Calculated properties

Cs3KAu4 (Pm-3m) was studied in PET-MAD-S 1.6 (machine-learned potential), where its bulk modulus equals 11 GPa. Within DFT (PBEsol), Sr3NiO4 (R-3c) is found to have an electron band mass of 2.83 m_0. Within SG4, MoPt2-type VPt2 (under biaxial strain of -2.25% in the (010) plane) is found to have a cell volume per atom of 13.9 Å³/atom. As measured, unstrained VPt2 (Immm) has a volume of 14.39 Å³/atom (diffraction). GaAlS2Se (Cm) was studied in SCAN+rVV10, where its cell volume per atom equals 22.5 Å³/atom. TaZn2 (I4/mmm) was studied in HSE06 hybrid DFT, where its min. optical phonon freq. at Γ (imag. as negative) equals 133.4 1/cm. TiMo3C2P2 (P3m1) was studied in r2SCAN meta-GGA, where its calculated bandgap energy equals 0.00 eV. Within r²SCAN+D3(BJ), Sr3Al2As4 (C2/c) (remark: without LO-TO splitting) is found to have a highest Γ-point phonon frequency of 353 1/cm. Within DFT-LDA, black P is found to have a near-Fermi-level density of states (DOS, window half-width ≈ 0.2 eV) of 0.051 states/eV per atom.